MgCd₃S₄ (R3m, rhombohedral), (101̄0)-plane biaxial strain: -3% by PET-OMAD-S (machine-learned potential) (remark: without LO-TO splitting) -> ω_max(Γ) 374 cm^-1
1T-TaSe2 (P-3m1), +2% uniaxial strain along [1-100] by sX-LDA -> mean atomic volume 21.2 Å3/atom; vs observed: unstrained TaSe2 (P63/mmc): volume = 21.75 Å³/atom (diffraction)
RbGeP (R3m, rhombohedral) by r2SCAN -> heat of formation -0.33 eV per atom
Ca2Rh3Zn (R-3m) by PBEsol -> basal-plane resistivity scaling figure of merit (ρ0λ) 14.13 10⁻¹⁶ Ω m², ρ × λ parallel to the c axis 34.83 10⁻¹⁶ Ω m², Poisson's ratio νH in the Hill approximation 0.330, longitudinal sound speed in the polycrystalline material 4.958 km s⁻¹, isotropic aggregate VS 2.496 km s⁻¹, elastic Debye temperature θD 322.3 K